{"compound": "Zr2Rh", "space_group": "I4/mcm", "method": "PET-OMat-S (machine-learned potential)", "lowest optical-branch frequency at the BZ center (negative for an imaginary mode) [cm⁻¹]": 73.23}
{"compound": "TiCrRu2N4", "space_group": "P3m1, trigonal", "system": "at p = 2.5 GPa", "method": "DFT (PBEsol)", "cell volume per atom [Å³/atom]": 9.1}
{"compound": "KAgCl2", "space_group": "P-3m1, trigonal", "system": "constrained to the RbAgCl2 lattice", "method": "DFT (r2SCAN)", "average electron effective mass [mₑ]": 0.40}
{"compound": "TiSiO4", "space_group": "P2, monoclinic", "system": "at p = 5 GPa", "method": "PBEsol0", "calculated band gap [eV]": 6.20}
{"compound": "SbAsF6", "space_group": "Pm", "system": "+1.8% shear strain between [100] and [010]", "method": "PBE+D3(BJ)", "calculated band gap [eV]": 4.71}
{"compound": "Ta2WCN2", "space_group": "Amm2", "system": "+2.4% biaxial strain in the (100) plane", "method": "DFT (PBEsol)", "largest N–ligand distance in the first coordination shell [Å]": 2.243, "strain component in the direction normal to (100) [%]": -0.814}
{"compound": "Pd3AuSn2", "space_group": "P-3m1, trigonal", "system": "ε_[1-100] = +2%, uniaxial", "method": "DFT (PBEsol)", "average transverse strain [%]": -0.824}
{"compound": "AlB3N4", "space_group": "Pmm2, orthorhombic", "method": "vdW-DF2", "calculated lowest direct bandgap [eV]": 2.984}
{"compound": "GeSiO4", "space_group": "P2, monoclinic", "system": "-1.5% axial strain along [001] at fixed cross-section", "method": "PET-OMAD-S (machine-learned potential)", "strain energy per atom [meV/atom]": 0.548, "σ_uniaxial (tensile > 0) [GPa]": -0.924}
{"compound": "TaMoSi2", "space_group": "R-3m, rhombohedral", "method": "DFT (PBEsol)", "cell volume per atom [Å³/atom]": 16.0}
{"compound": "galena (PbS)", "space_group": "Fm-3m, cubic", "method": "DFT (PBE)", "Hill-averaged Poisson ratio": 0.251, "vL (polycrystal) [km/s]": 3.619, "polycrystalline shear wave velocity [km/s]": 2.086, "Debye characteristic temperature from elastic data [K]": 228.7, "experiment": "Poisson's ratio 0.276 (isotropic average of measured elastic constants), longitudinal speed of sound 3450 m/s (300 K, ultrasonic pulse-echo), transverse speed of sound 2.05 km/s (from the shear modulus and density), Debye temperature 227 K (200 K, calorimetric)"}
{"compound": "Ca2TiSnO6", "space_group": "R3m, rhombohedral", "method": "DFT (PBEsol)", "directionally averaged hole effective mass (harmonic mean) [mₑ]": 1.191}
{"compound": "InBN2", "space_group": "R3m, rhombohedral", "method": "optB88-vdW", "average electron effective mass [mₑ]": 0.16}
{"compound": "Ru2CoPdSi8", "space_group": "R3m, rhombohedral", "system": "at p = 6 GPa", "method": "DFT (PBEsol)", "unit-cell parameter a [Å]": 3.739, "unit cell dimension c [Å]": 41.41, "calculated density [g/cm³]": 5.883, "average nearest-neighbor distance [Å]": 2.349, "shortest Si–X distance (X in the first shell) [Å]": 2.211, "largest Si–ligand distance in the first coordination shell [Å]": 2.694}
{"compound": "Ti2TaNbW4", "space_group": "P2/m, monoclinic", "system": "ε_[100] = -0.75%, uniaxial", "method": "DFT (PBE)", "D(E) averaged from about 0.2 eV below to about 0.2 eV above EF [states/eV per atom]": 1.157}
{"compound": "CoNiO4", "system": "two-dimensional crystal, -1% uniaxial strain along the shortest lattice vector", "method": "PET-OMat-S (machine-learned potential)", "strain energy per atom [meV/atom]": 0.983, "σ2D (uniaxial, tensile positive) [N/m]": -1.383}